Within DFT (PBEsol), the hafnium titanium selenide HfTiSe$_{4}$ [No. 7] is found to have an E$_{form}$ of -1.09 eV/atom.
Within r²SCAN+rVV10, MoS$_{2}$Te$_{2}$W [No. 8] is found to have an electron band mass of 0.54 m0.
Within SevenNet-0 (machine-learned potential), F$_{6}$Mg$_{4}$O [No. 137] is found to have an elastic stiffness coefficient c$_{44}$ of 18.14 GPa, an isotropic Poisson ratio (VRH) of 0.314, a longitudinal sound speed in the polycrystalline material of 6.326 km s⁻¹, a transverse sound velocity v$_{t}$ of the polycrystalline aggregate of 3.296 km s⁻¹ and a Debye temperature from elastic constants of 497.9 K.
Within revPBE, neutral Zn$_{\mathrm{Cd}}$ (site 2 of 2) in cadmium zinc oxide CdZn$_{2}$O$_{3}$ [No. 8] (simulation box of 36 atoms) is found to have a calculated widest DOS gap near the Fermi level E$_{F}$ of 0.567 eV and a calculated E$_{LUMO}$ − E$_{HOMO}$ of 0.567 eV.
Neutral O$_{\mathrm{i}}$ in tin germanide SnGe$_{7}$ [No. 156] (simulation box of 32 atoms) was studied in DFT (PBEsol), where its maximum change in position of a host atom equals 0.414 Å.
Within DFT (PBEsol), the (010) surface of Hg2ZnSSe2 [Cm] (8.5 Å film) is found to have an electron affinity (EA) of 4.68 eV.
Within HSE06@PBE, a (001) slab of Ge$_{2}$Si$_{3}$ [No. 12] (slab thickness 16.0 Å, H-passivated) is found to have a calculated minimum direct band gap of 1.504 eV.
CN$_{4}$Ti$_{5}$ [No. 12] was studied in DFT (PBEsol), where its unit-cell parameter a equals 9.905 Å, its unit cell dimension b equals 2.984 Å and its cell length c equals 7.315 Å.
Neutral V$_{\mathrm{Nb}}$ in niobium tungsten selenide NbWSe$_{4}$ [No. 187] (relative to the pure elements, supercell of 24 atoms) was studied in WC (remark: doubtful: it includes the strain energy of another functional's geometry), where its formation energy E$_{f}$ equals 4.44 eV.
Within DFT (PBE), a neutral Ga-on-Zn antisite in spinel ZnGa2O4 [Fd-3m] (28-atom cell, from the pure elements) (remark: doubtful: it includes the strain energy of another functional's geometry) is found to have a formation energy E$_{f}$ of 1.02 eV.
Within DFT-LDA, Ge$_{\mathrm{In}}$ in a sheet of indium(II) sulfide (dopant: Ge, 5.56%) (remark: doubtful) is found to have a net spin magnetic moment per cell of 0.500 μB and a maximum local spin moment of 0.114 μB.
BiSb$_{3}$Se$_{2}$Te$_{4}$ [No. 1] was studied in PBE+D3(BJ), where its calculated widest DOS gap near the Fermi level E$_{F}$ equals 0.275 eV and its calculated E$_{LUMO}$ − E$_{HOMO}$ equals 0.275 eV.
GeHf$_{2}$O$_{6}$Zn [No. 146] was studied in r²SCAN0, where its calculated energy band gap equals 4.32 eV.
Within HSE06 hybrid DFT, a (110) slab of zinc-blende boron monophosphide [No. 216] (7.9 Å thick film) is found to have a calculated minimum direct band gap of 2.015 eV. As measured, BP (F-43m) has a smallest direct gap of 4.25 eV (film, photo- and electroreflectance).
Within DFT (PBE), metallic silver is found to have a cell volume per atom of 17.8 Å3/atom. Measurements on it find a volume of 17.06 Å³/atom (diffraction).
Within SevenNet-0 (machine-learned potential), the calcium tin tantalum oxide CaSnTa$_{2}$O$_{7}$ [No. 74] is found to have a Debye temperature from elastic constants of 468.6 K.
A (110) slab of intermetallic NbMo [No. 221] (9.1 Å thick film) was studied in DFT (PBEsol) (remark: doubtful: it includes the strain energy of another functional's geometry), where its surface energy γ equals 2.84 J/m^2.
Within PBE+D3(BJ), a sheet of LiOH [P4/nmm] (2 layers) is found to have an ionization energy of 5.00 eV.
Within MACE-MPA-0 (machine-learned potential), a neutral Te vacancy in AgSbTe2 [R-3m] (28-atom cell, from the pure elements) is found to have a formation energy E$_{f}$ of 1.32 eV.
Within DFT (PBEsol), a (100) slab of cubic germanium(II) telluride (12.0 Å thick film) is found to have a mean distance to the closest neighbouring atom of 2.748 Å, a slab thickness between the outermost nuclei of 8.989 Å and a minimum nearest-neighbour distance of 2.732 Å.
Within DFT (PBE), La2B4O8BrCl [P1] (remark: doubtful) is found to have a directional harmonic mean hole mass ⟨1/m$_{h}$*⟩⁻¹ of 2.157 m0.
Cs substituting for Sr in SrAu5 [P6/mmm] (25% Cs) was studied in r2SCAN meta-GGA, where its unit-cell parameter a equals 5.711 Å, its cell length c equals 4.601 Å, its average nearest-neighbor distance at the 18-coordinate dopant site equals 3.599 Å and its relative change in volume per atom equals 1.835 %.
AsGa$_{2}$P [No. 5] was studied in r2SCAN meta-GGA, where its bulk modulus B$_{0}$ equals 80 GPa.
A (100) slab of magnesium zinc oxide MgZnO$_{2}$ [No. 12] (19.3 Å thick film) was studied in AM05, where its calculated energy band gap equals 2.27 eV. Measurements on Mg0.5Zn0.5O (alloy) find a band gap of 4.5 eV (film).
Within HSE06 hybrid DFT, the yttrium scandium aluminum nitride Y$_{2}$ScAlN$_{4}$ [No. 160] is found to have a calculated widest DOS gap near the Fermi level E$_{F}$ of 1.199 eV and a calculated E$_{LUMO}$ − E$_{HOMO}$ of 1.199 eV.
Within DFT-LDA, a sheet of Bi2Te3-type In2Te3 [R-3m] (1 layer) is found to have a density of states within about 0.2 eV of the Fermi energy of 0.407 states/eV per atom.
Within GLLB-SC, AsGeSe [No. 52] is found to have a calculated minimum direct band gap of 2.209 eV.
Within r²SCAN+rVV10, an isolated sheet of α-titanous chloride (2L) is found to have a maximum local spin moment of 0.879 μB.
Se$_{\mathrm{Br}}$ in BrPV [No. 186] (1 out of 8) was studied in r²SCAN+rVV10 (remark: doubtful: it includes the strain energy of another functional's geometry), where its substitutional energy equals 0.24 eV.
Within WC, a (11$\bar{2}$0) slab of calcium barium sulfide CaBaS$_{2}$ [No. 166] (8.5 Å thick film) is found to have an ionization energy of 4.15 eV.
Within r2SCAN meta-GGA, I substituting for Se (site 1 of 3) in Hf2ZrSe6 [P-3m1] (1 in 24) (remark: doubtful: it includes the strain energy of another functional's geometry) is found to have a substitutional energy of 0.76 eV.
Neutral V$_{\mathrm{O}}$ (3-fold site) in baddeleyite-type hafnium(IV) oxide (24-atom host supercell, Hf-rich regime) was studied in PET-OMat-S (machine-learned potential), where its formation energy E$_{f}$ equals 1.15 eV.